{"formula": "Rh3NiAl4", "sg": "P4/mmm, #123", "xc": "MS1", "density of states within about 0.2 eV of the Fermi energy [states/eV per atom]": 0.335}
{"formula": "AgSc2AsSe2", "sg": "I-4m2, #119", "xc": "DFT-r2SCAN", "formation energy from the elements [eV/atom]": -1.13}
{"formula": "Os4Ni5", "sg": "I4/mmm", "xc": "DFT-r2SCAN", "density of states within about 0.2 eV of the Fermi energy [states/eV per atom]": 1.160, "Hill-averaged shear modulus GH [GPa]": 135.2, "Hill-averaged Young's modulus [GPa]": 351.8, "single-crystal elastic constant C11 [GPa]": 498.1, "single-crystal elastic constant C12 [GPa]": 142.5, "single-crystal elastic constant C13 [GPa]": 226.6}
{"formula": "B2 CaCd", "xc": "DFT-HSE06", "remark": "doubtful: it includes the strain energy of another functional's geometry", "E − E(Pnma) [meV atom⁻¹]": -26.47}
{"formula": "Nb2Mo2AgCu3", "sg": "P4mm, #99", "xc": "DFT-r2SCAN", "density of states within about 0.2 eV of the Fermi energy [states/eV per atom]": 0.759}
{"formula": "AuAgCo6In4", "sg": "P3m1, #156", "xc": "DFT-PBEsol", "V/N [Å^3/atom]": 14.7}
{"formula": "Sc2TiZnN", "sg": "P4/mmm, #123", "xc": "PET-OMat-S (machine-learned potential)", "V/N [Å^3/atom]": 15.9}
{"formula": "Cd3Hg4S3Se4", "sg": "R3m, #160", "xc": "DFT-r2SCAN", "formation energy from the elements [eV/atom]": -0.32}
{"formula": "Mo3Co3Pt2", "sg": "Pmm2", "xc": "DFT-PBEsol", "density of states within about 0.2 eV of the Fermi energy [states/eV per atom]": 1.006, "electron spin polarization in an energy window around EF [%]": -32.57, "largest atomic spin magnetic moment [μ_B]": 1.690}
{"formula": "fcc Ar", "sg": "Fm-3m", "xc": "r²SCAN+rVV10", "effective mass of electrons [m0]": 0.54, "observed": "electron mass 0.5 m_e (solid, from Wannier series of Xe impurity, impurity exciton spectra)"}
{"formula": "SrMg2As2O8", "sg": "P-3, #147", "xc": "MACE-MPA-0 (machine-learned potential)", "remark": "without LO-TO splitting", "highest phonon wavenumber at q = 0 (without LO–TO splitting) [1/cm]": 966}
{"formula": "NbMoIr6", "sg": "P-6m2, #187", "case": "+2.4% uniaxial strain along [1-100]", "xc": "DFT-PBEsol", "V/N [Å^3/atom]": 14.6}
{"formula": "TiPdPb", "sg": "F-43m, #216", "xc": "DFT-PBEsol", "compression modulus [GPa]": 121}
{"formula": "TiPtSe2Te2", "sg": "P-3m1, #164", "xc": "v2-sregTM", "density of states within about 0.2 eV of the Fermi energy [states/eV per atom]": 0.288}
{"formula": "V2Ru3Ir3", "sg": "R-3m, #166", "xc": "DFT-r2SCAN", "a [Å]": 5.357, "unit-cell edge length c [Å]": 13.16, "theoretical density [g/cc]": 14.96, "⟨dNN⟩ [Å]": 2.679, "minimum distance from Ru to its nearest neighbors [Å]": 2.679, "maximum first-shell bond length around ruthenium [Å]": 2.683}
{"formula": "Ni5SnAs2", "sg": "Immm, #71", "xc": "MACE-MPA-0 (machine-learned potential)", "remark": "without LO-TO splitting", "highest phonon wavenumber at q = 0 (without LO–TO splitting) [1/cm]": 239}
{"formula": "CaK2I4", "sg": "C2/m, #12", "xc": "DFT-PBEsol", "remark": "without LO-TO splitting", "highest phonon wavenumber at q = 0 (without LO–TO splitting) [1/cm]": 182}
{"formula": "TiNb2Cd", "sg": "P42/mmc", "xc": "AM05", "remark": "doubtful: it includes the strain energy of another functional's geometry", "formation energy from the elements [eV/atom]": 0.11}
{"formula": "TaNb6WC4", "sg": "P3m1, #156", "case": "at 4 GPa", "xc": "DFT-PBEsol", "V/N [Å^3/atom]": 13.4}
{"formula": "VZrPtS6", "sg": "P3m1, #156", "xc": "r²SCAN+D3(BJ)", "density of states within about 0.2 eV of the Fermi energy [states/eV per atom]": 0.274, "electron spin polarization in an energy window around EF [%]": 74.72, "largest atomic spin magnetic moment [μ_B]": 1.329}
{"formula": "BeMg2Se2Te", "sg": "P3m1, #156", "xc": "DFT-r2SCAN", "formation energy from the elements [eV/atom]": -1.12}
{"formula": "C11H24Cl6Ga2Te2", "sg": "P-1, #2", "case": "at 1 GPa", "xc": "HSE06+D3", "calculated Eg [eV]": 5.05}
{"formula": "CBrN", "sg": "R3m, #160", "xc": "DFT (LDA)", "compression modulus [GPa]": 16}
{"formula": "C10H8", "sg": "P2_1/c, #14", "xc": "HSE06+D3", "a [Å]": 7.863, "b-axis length [Å]": 5.918, "unit-cell edge length c [Å]": 8.144, "theoretical density [g/cc]": 1.240, "⟨dNN⟩ [Å]": 1.120, "β (conventional cell) [deg]": 115.1, "observed": "a = 8.147, b = 6.003, c = 8.293 Å (single crystal, 295 K, synchrotron single-crystal X-ray diffraction, on the paper's own axes)"}
{"formula": "PbF4", "sg": "C2/c, #15", "xc": "r²SCANh", "calculated Eg [eV]": 3.04}
{"formula": "P2S3", "sg": "P2_1/c, #14", "case": "on the lattice of As2S3", "xc": "PBE0", "calculated smallest direct gap [eV]": 3.823}
{"formula": "Nb2Br7Cl", "sg": "Cm, #8", "xc": "rVV10", "Hill-averaged shear modulus GH [GPa]": 10.07, "Hill-averaged Young's modulus [GPa]": 25.92, "Poisson's ratio from the Hill-averaged bulk and shear moduli": 0.288}
{"formula": "Co3CuIn4", "sg": "P3m1, #156", "xc": "rVV10", "net spin moment [μ_B/atom]": 0.60}
{"formula": "MnRhAs", "sg": "P-62m, #189", "case": "spins 120° order", "xc": "AM05", "net spin moment [μ_B/atom]": 0.00}
{"formula": "InAl5N5Sb", "sg": "Cm, #8", "xc": "MACE-MPA-0 (machine-learned potential)", "Hill-averaged shear modulus GH [GPa]": 30.69, "Hill-averaged Young's modulus [GPa]": 81.62, "Poisson's ratio from the Hill-averaged bulk and shear moduli": 0.330, "polycrystalline P-wave velocity [km/s]": 5.393, "transverse acoustic velocity vT in polycrystalline form [km/s]": 2.718, "Debye characteristic temperature from elastic data [K]": 370.3}
{"formula": "CsK2Ag3C6", "sg": "C2/m, #12", "xc": "DFT-PBEsol", "effective mass of electrons [m0]": 0.50}
{"formula": "La2ZrO2", "sg": "I4/mmm, #139", "xc": "AM05", "density of states within about 0.2 eV of the Fermi energy [states/eV per atom]": 1.585}